First-principles data

crystal	symmetry	theory	volume [Å³ per atom]	experiment
Tl2Mn(TeO3)2	R-3m	r2SCAN meta-GGA	18.0	-
triclinic IrNi₂Hf₃H₃	P1̄	r2SCAN meta-GGA	11.8	-
monoclinic InSiI₅	P2₁/m	r2SCAN+rVV10	42.5	-
hexagonal PbCdEu	P6₃mc	r2SCAN meta-GGA	29.0	-
monoclinic Fe₂CaGe₂	C2/m	r2SCAN meta-GGA	17.1	-
monoclinic FeCsTe₂	C2/m	r2SCAN+rVV10	36.4	-
TaNbO4I2	P21/m	r2SCAN meta-GGA	19.8	-
Na5FeO3	Ama2	r2SCAN meta-GGA	15.0	-
tetragonal BaNaO	P4/nmm	r2SCAN meta-GGA	24.9	-
orthorhombic MnCs₂O₃	Cmcm	r2SCAN+U	19.2	-
CsCuF4	P4/mbm	r2SCAN meta-GGA	15.7	-
tetragonal Pd₂Mn₄Ba₃As₆	I4/mmm	r2SCAN meta-GGA	23.2	-
trigonal CoBaIO₆	P312	r2SCAN+U	14.3	-
cubic RhZr	Pm3̄m	r2SCAN meta-GGA	17.7	volume 17.89 Å³/atom (diffraction)
monoclinic MoSr₂O₅	C2/m	GGA-PBE	18.1	-
TlMo3Se3	P63/m	r2SCAN meta-GGA	23.2	-
monoclinic Th₂FeS₅	C2/c	r2SCAN+rVV10	21.3	-
Fe2O3	Pnma	GGA-PBE	17.3	Fe2O3 (R-3c): volume 10.06 Å³/atom (diffraction)
hexagonal Zr₃SbH	P6₃/mmc	r2SCAN meta-GGA	17.8	-
rhombohedral NbNi₂LiO₆	R3	r2SCAN meta-GGA	9.8	-
hexagonal TiHf₃O₄	P6̄m2	r2SCAN meta-GGA	11.4	-
rhombohedral CdK₄As₂	R3̄m	r2SCAN meta-GGA	38.5	volume 38.42 Å³/atom (diffraction)
tetragonal CdMgTe₂	P4̄m2	HSE06 hybrid DFT	34.7	-
cubic HgLuF₃	Pm3̄m	HSE06 hybrid DFT	17.2	-